DFT results

We ran PET-OMat-S (machine-learned potential) on BaMnSb₂ (I4/mmm) (at 4 GPa) and found that its cell volume per atom is 27.5 Å^3/atom. As measured, BaMnSb2 (I4/mmm) at ambient pressure has a volume of 31.22 Å³/atom (diffraction).

When Ge3Si (P-4m2) is calculated with r2SCAN, the cell volume per atom is 22.0 Å^3/atom.